Calculated properties

Q: What does PBE+D3(BJ) give for ordered In₀.₂₅Ga₀.₇₅P (space group R3m)?
A: The calculated Eg^dir is 0.974 eV.

Q: What does AM05 give for LiPbTiH6 (space group F-43m) (+2% biaxial strain in the (001) plane)?
A: The calculated bandgap energy is 0.0 eV.

Task: estimate the MACE-MPA-0 (machine-learned potential) result for Pb2ZrTiO6 (space group Pmm2) (started as Pmm2) (remark: doubtful: the cell is unstable against strain in DFT).
Answer: modulus of rigidity (Hill average) 24.03 GPa, VRH-averaged elastic modulus E 64.03 GPa, Hill-averaged Poisson ratio 0.332, longitudinal sound velocity vl (polycrystalline) 3.614 km s⁻¹, polycrystalline shear wave velocity 1.812 km s⁻¹ and Debye temperature from elastic wave velocities 246.8 K
When PbZr0.5Ti0.5O3 (alloy) is measured, the shear modulus is 30 GPa (ceramic, sample possibly porous).

Q: What does revTPSS give for B2 Fe3 Ni1 (space group Fmm2) (under uniaxial strain of -3% in the [001] direction)?
A: The near-Fermi-level density of states (DOS, window half-width ≈ 0.2 eV) is 0.583 states/eV per atom, the degree of spin polarisation around EF is -13.87 % and the highest spin moment of any atom is 2.153 μB.

Task: estimate the DFT (PBE) result for Mn1 Ni1 Sb6 (space group C2/m).
Answer: a-axis lattice constant 13.02 Å, cell parameter along the b axis 9.273 Å, cell parameter along the c axis 9.251 Å and lattice angle β of the conventional cell 134.7 degrees

Q: What does DFT (PBE) give for ordered Ga₁.₅Al₀.₅O₃ (space group Cm) (+1.6% [010] uniaxial strain, lateral dimensions fixed) (remark: doubtful)?
A: The directionally averaged hole effective mass (harmonic mean) is 3.876 m₀.

Task: estimate the MS2 result for L10 AuCu (remark: doubtful).
Answer: average Fermi velocity 10.80 10⁵ m/s

Q: What does DFT (LDA) give for Ni (space group Fm-3m)?
A: The volume is 10 A^3/atom.
In the lab, it shows a volume of 10.94 Å³/atom (293 K, diffraction).